Task: estimate the N12-SX result for L1₁-ordered PtCu (under 9 GPa pressure).
Answer: density of states within about 0.2 eV of the Fermi level 0.255 states/eV per atom and mean Fermi velocity 11.74 10⁵ m/s

Task: estimate the r2SCAN meta-GGA result for FeCo<sub>4</sub>Pd (P2/m).
Answer: density 9.333 g/cm³, mean distance to the nearest neighbour 2.480 Å, lattice constant a 4.417 Å, lattice constant b 2.575 Å, lattice constant c 6.227 Å and β of the conventional cell 90.59 °

Task: estimate the vdW-DF-cx result for Cu2O (Pn-3m) (at 2 GPa).
Answer: volume 12.7 Å³ per atom
Experiment gives Cu2O (Pn-3m) at ambient pressure a volume of 12.97 Å³/atom (diffraction).

Task: estimate the r2SCAN+D3(BJ)-ATM result for Rb<sub>2</sub>CuAgZn<sub>2</sub>Se<sub>4</sub> (C2/m) (uniaxial strain ∥ [100]: -2.4%).
Answer: volume 25.9 Å³ per atom

Task: estimate the HSE06 hybrid DFT result for Hf<sub>3</sub>Ru<sub>6</sub>In<sub>2</sub>Ga (Immm).
Answer: density of states within about 0.4 eV of the Fermi level 0.650 states/eV per atom and energy of mixing from HfRu2In and HfRu2Ga in the Fm-3m structure 7.205 meV/atom

Task: estimate the PET-OMat-S (machine-learned potential) result for cobalt digermanide (Pnnm) (in the unit cell of IrGe<sub>2</sub>).
Answer: lowest optical phonon at the zone centre (negative if imaginary) 40.31 cm⁻¹

Task: estimate the vdW-DF-cx result for SnHgZn<sub>3</sub>S<sub>3</sub>Te<sub>2</sub> (Cm) (remark: doubtful: it includes the strain energy of another functional's geometry).
Answer: formation energy -0.40 eV per atom

Q: What does HSE06 hybrid DFT give for AlB<sub>4</sub>N<sub>5</sub> (I-4) (under 6 GPa pressure)?
A: The computed band gap is 5.40 eV.